DFT results

Ba2BiTaO6 (R-3)
functional: HSE06+D3(BJ)-ATM
computed band gap: 3.58 eV
measured: Ba2BiTaO6 (R-3): band gap 3.2 eV (film, 40 nm, optical absorption)

hexagonal LaH₂F (P6/mmm, No. 191), ε_[112̄0] = -2%, uniaxial
functional: r²SCAN
computed band gap: 2.84 eV

rhombohedral NiCu₄Al₂ (R3m, No. 160), biaxially strained by +1.5% in the (0001) plane
functional: PBEsol
computed band gap: 0.00 eV

3R-WS2 (R3m)
functional: PBE0@PBE
computed band gap: 2.01 eV
measured: optical gap 2.07 eV (3R)